When NpPt in Cmcm is calculated with DFT (PBEsol), the V/N is 21.3 Å³ per atom. When ordered Rb0.8K0.2H in R-3m is calculated with DFT (PBEsol), the calculated E_gap is 2.76 eV. We ran DFT-LDA on a (010)-oriented surface of BeZn2S3 in Imm2 (11.0 Å thick film) and found that its ionisation energy is 6.17 eV. We ran r2SCAN meta-GGA on a (100)-oriented surface of AgCu2PSe4 in I-42m (5.7 Å thick film) and found that its ionisation energy is 5.36 eV. We ran r2SCAN meta-GGA on Ti4N3 in I4/mmm and found that its V/N is 10.7 Å³ per atom. When a (010)-oriented surface of SrSnS2 in Pmn21 (11.8 Å thick film) is calculated with GW (G₀W₀@r²SCAN), the calculated E_gap is 1.30 eV. We ran DFT (PBEsol) on V_Sr⁰ in SrZn3Ga in I4mm (25-atom simulation cell, with respect to the elemental phases) and found that its formation enthalpy is 3.23 eV. We ran DFT (PBEsol) on the (11-20) surface of Ca4La in R-3m (5.7 Å film) and found that its surface energy per unit area is 0.64 J m-2. We ran r2SCAN meta-GGA on a (110)-oriented surface of Rh2ZnGe in P4/mmm (8.5 Å thick film) and found that its average distance from each atom to its closest neighbor is 2.522 Å, its distance between the top and bottom atomic planes of the slab is 6.746 Å and its closest atom–atom distance is 2.440 Å. We ran DFT (PBEsol) on Ti2TaMoCo12 in Fmm2 and found that its V/N is 11.3 Å³ per atom. We ran SCAN on Rh_Sn⁰ in Rh3Sn in P63/mmc (tin-rich, 24 atoms/cell) (remark: doubtful: it includes the strain energy of another functional's geometry) and found that its formation enthalpy is 1.94 eV. When BaGeN2 in I-42d is calculated with r2SCAN meta-GGA, the median ħω of optical transitions is 6.863 eV. When Zn4SSe2Te in Amm2 is calculated with DFT (PBEsol), the ρ is 5.256 g/cc, the average distance from each atom to its closest neighbor is 2.404 Å, the cell length a is 4.016 Å, the unit cell dimension b is 8.032 Å, the c is 11.34 Å and the mean separation ⟨d⟩ between zinc and its 4 closest neighbors is 2.461 Å. When Mn substituting for Sb in famatinite Cu3SbS4 in I-42m (1 in 4) is calculated with DFT (PBEsol), the electronic density of states near the Fermi level (within about 0.4 eV) is 0.361 states/eV per atom, the spin polarisation of the electronic states near the Fermi level is 14.38 %, the total spin moment m_s of the cell is 1.996 μ_B and the largest single-site spin moment (m_max) is 2.425 μ_B. We ran HISS on N_S in strontium disulfide in C2/c (1/16 substitution) and found that its calculated maximum bandgap in the neighbourhood of the Fermi energy is 2.400 eV, its calculated E_LUMO − E_HOMO is 2.400 eV, its total spin moment m_s of the cell is 1 μ_B and its largest single-site spin moment (m_max) is 0.501 μ_B. Measurements on SrS2 (C2/c) find a band gap of 2.47 eV (nanostructure, diffuse reflectance). When Eu substituting for Sr in SrBiAs in C2/c (1 in 10) is calculated with r2SCAN meta-GGA, the ΔE_sub is -0.17 eV. We ran v2-sregTM on Al substituting for Co (site 3 of 4) in Co4Ni3Cu3 in P3m1 (25% Al) and found that its electronic density of states near the Fermi level (within about 0.4 eV) is 0.876 states/eV per atom, its spin polarisation of the electronic states near the Fermi level is -46.71 %, its total spin moment m_s of the cell is 5.699 μ_B and its largest single-site spin moment (m_max) is 1.767 μ_B. We ran r²SCAN+rVV10 on a (001)-oriented surface of MgMnF4 in C2/c (7.3 Å thick film) and found that its ionisation energy is 6.34 eV. When Cd_Zn (5-fold site) in SrRh2Zn2 in Fmmm (1/12 substitution) is calculated with r2SCAN meta-GGA, the ΔE_sub is 0.64 eV. We ran HSE06 hybrid DFT on a (001)-oriented surface of calcium hexafluorotitanate in Fm-3m (12.3 Å thick film) and found that its average distance from each atom to its closest neighbor is 1.903 Å, its distance between the top and bottom atomic planes of the slab is 11.96 Å and its closest atom–atom distance is 1.769 Å. We ran r2SCAN meta-GGA on a (010)-oriented surface of Pb6Se5Te in C2/m (13.1 Å thick film) and found that its average distance from each atom to its closest neighbor is 2.897 Å, its distance between the top and bottom atomic planes of the slab is 11.07 Å and its closest atom–atom distance is 2.854 Å. When Cl substituting for F in SrCrF4 in I4/mcm (1 in 16) is calculated with TASK, the total spin moment m_s of the cell is 16 μ_B and the largest single-site spin moment (m_max) is 3.863 μ_B. We ran DFT-LDA on Y_Bi⁰ in YGeBi in Cmcm (30-atom simulation cell, with respect to the elemental phases) (remark: doubtful: it includes the strain energy of another functional's geometry) and found that its formation enthalpy is -0.27 eV. When PbZrO3 in R3c is calculated with r2SCAN meta-GGA, the Hill shear modulus is 55.61 GPa, the isotropic Young's modulus in the Voigt–Reuss–Hill (VRH) scheme is 139.2 GPa, the c13 is 39.35 GPa, the c44 is 45.83 GPa, the S-wave velocity of the polycrystalline material is 2.650 km/s and the Θ_D (elastic) is 359.0 K.